With r2SCANh, we obtain for Pd₈CuCa₇Te₈O₄₈ [P-1, No. 2] a cell volume per atom of 12.6 Å^3/atom.
Calculations on MgCdTe2 [P-4m2] with HSE06 yield a cell volume per atom of 34.6 Å^3/atom.
Calculations on WBi₁₅Y₁₆O₄₈ [R3, No. 146] with r2SCAN yield a cell volume per atom of 15.5 Å^3/atom.
Calculations on AgMg2AlSe4 [Pmn21] with r2SCAN yield a cell volume per atom of 25.5 Å^3/atom.
Calculations on FeNb₄₈Si₁₅ [P1, No. 1] with r2SCAN yield a cell volume per atom of 17.0 Å^3/atom.
Calculations on thortveitite-type scandium digermanate [C2/m, No. 12] with r2SCAN yield a cell volume per atom of 12.5 Å^3/atom.
Calculations on CrTe₈Se₇O₃₂ [P1, No. 1] with r2SCAN yield a cell volume per atom of 15.7 Å^3/atom.
With r2SCAN, we obtain for CdK₃B₅O₁₀ [P2₁/c, No. 14] a cell volume per atom of 13.5 Å^3/atom. Measurements on it find a volume of 13.75 Å³/atom (296 K, diffraction).
With r2SCAN, we obtain for Rh₈CdNa₃O₁₆ [Pm, No. 6] a cell volume per atom of 10.6 Å^3/atom.
With HSE06, we obtain for HgMg₂Te₃ [Cc, No. 9] a cell volume per atom of 34.3 Å^3/atom.
With HSE06+D3, we obtain for Cu2GaAlS4 [I-4] a cell volume per atom of 18.1 Å^3/atom.
Calculations on Y₁₆C₂₈O [P1, No. 1] (spin polarisation off) with r2SCAN yield a cell volume per atom of 14.3 Å^3/atom.
Calculations on Rh₄BaSb₁₂ [Im-3, No. 204] with r2SCAN+rVV10 yield a cell volume per atom of 24.3 Å^3/atom.
Calculations on Ga₃Ta₅N [P6₃/mcm, No. 193] with r2SCAN yield a cell volume per atom of 14.9 Å^3/atom.
With r2SCAN+U, we obtain for Ni₇SrGe₁₂O₃₂ [Cm, No. 8] a cell volume per atom of 10.5 Å^3/atom.
With r2SCAN, we obtain for antifluorite dilithium selenide a cell volume per atom of 17.9 Å^3/atom. In experiments on Li2Se (Fm-3m), the volume is 18.05 Å³/atom (diffraction).
Calculations on AgRbO₂ [Cmcm, No. 63] with r2SCAN yield a cell volume per atom of 21.2 Å^3/atom.
With r2SCAN+rVV10, we obtain for GeTe2 [P-3m1] a cell volume per atom of 27.2 Å^3/atom.
With r2SCAN, we obtain for GaAu [Pnma, No. 62] a cell volume per atom of 17.8 Å^3/atom. As measured, GaAu (Pnma) has a volume of 17.14 Å³/atom (diffraction).
With r2SCAN, we obtain for InZnAsSe [I2₁2₁2₁, No. 24] a cell volume per atom of 25.7 Å^3/atom.
With r2SCANh, we obtain for Be₁₅ZnSe₈S₈ [Fmm2, No. 42] a cell volume per atom of 16.0 Å^3/atom.
With HSEsol, we obtain for TaSc₄Cs₄P₇S₂₈ [P1, No. 1] a cell volume per atom of 26.4 Å^3/atom.
Calculations on W₃B [Cmcm, No. 63] with r2SCAN yield a cell volume per atom of 13.3 Å^3/atom.
Calculations on hexagonal magnesium diboride with r2SCAN+rVV10 yield a cell volume per atom of 9.5 Å^3/atom. Experimentally, it has a volume of 9.68 Å³/atom (diffraction).
Calculations on ZnAg₂SiTe₄ [I-4, No. 82] with HSE06+D3 yield a cell volume per atom of 28.4 Å^3/atom.
Calculations on TaTi₅C₃ [P-3m1, No. 164] with r2SCAN yield a cell volume per atom of 13.4 Å^3/atom.
Calculations on Ba₈Zn₇TcC₈O₂₄F₁₆ [Pm, No. 6] with r2SCAN yield a cell volume per atom of 12.6 Å^3/atom.
Calculations on Sr2Ag2Al [Fdd2] with PBEsol yield a cell volume per atom of 26.5 Å^3/atom.
Calculations on WLu₆O₁₂ [R-3, No. 148] with r2SCAN yield a cell volume per atom of 12.9 Å^3/atom.
With r2SCAN, we obtain for Pd₂BaSb₂ [P4/nmm, No. 129] a cell volume per atom of 24.6 Å^3/atom.
Calculations on C54 TiGe2 [Fddd] with PBEsol yield a cell volume per atom of 15.5 Å^3/atom. Experimentally, it has a volume of 15.97 Å³/atom (diffraction).
With OFR2, we obtain for GaCo₄Ge₃ [R3, No. 146] a cell volume per atom of 12.0 Å^3/atom.